PBE gives AgCuNiBi (F-43m) an average DOS within approximately ±0.2 eV of the Fermi level of 0.357 states/eV per atom and an average Fermi velocity of 5.915 10⁵ m/s.
PBEsol predicts that Pt3PdGeSi3 (Pm) (-3.6% uniaxial strain parallel to [010]) has an a-axis length of 5.691 Å, a b-axis lattice constant of 3.463 Å, a c-axis length of 6.103 Å, a mass per unit volume of 11.72 g/cm3, a ⟨dNN⟩ of 2.449 Å and a minimum first-shell coordination distance d_min of Pt of 2.426 Å.
vdW-DF-cx predicts that Co2RhNiP2 (P-62m) (at 10 GPa) has a magnetization M of 0.00 μB per atom.
PBE predicts that wurtzite CdS (P63mc) (-1.6% biaxial strain in the (0001) plane) has an E_strain of 4.340 meV per atom and an avg. in-plane stress (+ = tension) of -1.491 GPa.
PBE+U gives RbNiSiO4 (Pna2_1) a formation enthalpy of -2.17 eV per atom.
Experimentally, SrWO4 (I41/a) at ambient pressure has a highest zone-centre phonon of 921 cm⁻¹ (room-temperature Raman scattering). PBE gives scheelite SrWO4 (at a pressure of 2 GPa) (remark: without LO-TO splitting) a top zone-centre optical mode of 906 cm⁻¹.
As measured, YPtBi (F-43m) has a = 6.65 Å (half-Heusler, powder X-ray diffraction). PBEsol predicts that half-Heusler YPtBi has an a-axis length of 6.649 Å, a mass per unit volume of 11.14 g/cm3 and a ⟨dNN⟩ of 2.879 Å.
optB88-vdW gives Sb2Sr2CdFe2O8 (I4/mmm) a magnetization M of 0.36 μB per atom.
Measurements on unstrained CuCl (F-43m) find a highest zone-centre phonon of 173 cm⁻¹ (single crystal, 80 K, Raman). PBE+D3(BJ) gives wurtzite CuCl (P6_3mc) (-2% uniaxial strain parallel to [1-100]) (remark: without LO-TO splitting) a top zone-centre optical mode of 271 cm⁻¹.
HSE06@PBE predicts that InAl5N6 (P3m1) (-2.4% biaxial strain in the (0001) plane, other dimensions held) has a computed band gap of 2.68 eV.
PBEsol gives Hf2TiSiO8 (I-4m2) a formation enthalpy of -3.24 eV per atom.
SevenNet-0+D3(BJ) (machine-learned potential) gives W2SSeTe2 (P3m1) (biaxial ε∥ = +3%, (0001) plane) an E_strain of 18.71 meV per atom and an avg. in-plane stress (+ = tension) of 4.584 GPa.
PET-OMAD-S (machine-learned potential) predicts that CsKBrI (P4mm) has a volume of 46.2 Å³/atom.
PBEsol predicts that Mn2FeSb (F-43m) (remark: doubtful) has a mass per unit volume of 9.335 g/cm3, a ⟨dNN⟩ of 2.551 Å, an a-axis length of 5.892 Å and a mean distance d_avg of the 8 nearest atoms from the Fe site of 2.551 Å.
PBEsol predicts that In2AlSbAs2 (P3m1) (-1.6% biaxial strain in the (0001) plane) (remark: without LO-TO splitting) has a top zone-centre optical mode of 343 cm⁻¹.
PBEsol predicts that KCuCrN2 (P-4m2) (at the lattice parameters of KCuWN2) (remark: doubtful) has an average DOS within approximately ±0.2 eV of the Fermi level of 0.370 states/eV per atom.
Experimentally, unstrained Cr3Ge (cubic, Pm-3n) has a density of 7.68 g/cm³. PBEsol gives Cr3Ge (Pm-3m) (biaxial ε∥ = -1.5%, (111) plane) an a-axis length of 3.603 Å, a mass per unit volume of 8.124 g/cm3, a ⟨dNN⟩ of 2.519 Å, a minimum first-shell coordination distance d_min of Cr of 2.519 Å, a largest Cr–ligand distance in the first coordination shell of 2.576 Å and a perpendicular strain ε⊥ along the (111) normal of 1.840 %.
PBEsol predicts that rock salt SnAs (Fm-3m) has an average Fermi velocity of 14.53 10⁵ m/s.
PET-OMat-S (machine-learned potential) predicts that FeNi5 (P-3m1) has a lowest optical phonon frequency at Γ (imaginary shown as negative) of 74.79 cm⁻¹.
rev-vdW-DF2 predicts that WMoTe4 (P3m1) has a formation enthalpy of -0.15 eV per atom.
GFN1-xTB (tight binding) gives AlP (P-6m2) an energy difference ΔE with respect to the wurtzite phase of 325.8 meV per atom.
PBE gives Li4CaB2O6 (Pnnm) a largest Ca–ligand distance in the first coordination shell of 2.449 Å.
r²SCAN gives Ru2PdNiSi8 (P2/m) a mass per unit volume of 5.592 g/cm3, a ⟨dNN⟩ of 2.379 Å, an a-axis length of 6.937 Å, a b-axis lattice constant of 3.874 Å, a c-axis length of 7.016 Å and a lattice angle β of the conventional cell of 111.2 degrees.
PBE predicts that a sheet of In2ClBr (+2% biaxial strain in its plane) has a hole effective mass mh* harmonically averaged over directions of 0.438 m_0, an E_strain of 1.182 meV per atom and an average in-plane stress (tensile positive) of 0.360 N/m.
Experiment gives CaSi2 (P-3m1) a volume of 22.25 Å³/atom (diffraction). MACE-MPA-0 (machine-learned potential) predicts that CaSi2 (P4_132) has a volume of 21.4 Å³/atom.
MACE-MPA-0 (machine-learned potential) predicts that MnZnTe2 (R3m) (remark: not the ground state) has a volume of 31.4 Å³/atom.
PBEsol+U gives CuCNTe (R3m) a computed band gap of 1.56 eV.
PBEsol predicts that Ba2TiRuO6 (I4/mmm) (on the lattice of Sr2TiRuO6) (remark: doubtful: the cells may be in different spin or electronic states, so their differences needn't come from the stated change) has an average DOS within approximately ±0.2 eV of the Fermi level of 0.589 states/eV per atom.
LDA gives delta-TiN (+2% uniaxial strain parallel to [001]) (remark: without LO-TO splitting) a top zone-centre optical mode of 560 cm⁻¹.
As measured, unstrained NiO (rock salt, Fm-3m) has an ordered moment of 2 μB (for Ni). PBE predicts that NiO (P4_2/mnm) (at the lattice parameters of ZnO) has an average DOS within approximately ±0.2 eV of the Fermi level of 0.870 states/eV per atom, a DOS spin polarization near EF of -80.65 % and a largest local magnetic moment (spin contribution) of 1.520 Bohr magnetons.
r²SCAN predicts that a nanosheet of HfMoS4 (both in-plane lattice constants changed by +0.75%) has a work function of 6.34 eV.
PBE predicts that tetragonal rutile-type SnO2 has a hole effective mass mh* harmonically averaged over directions of 1.499 m_0.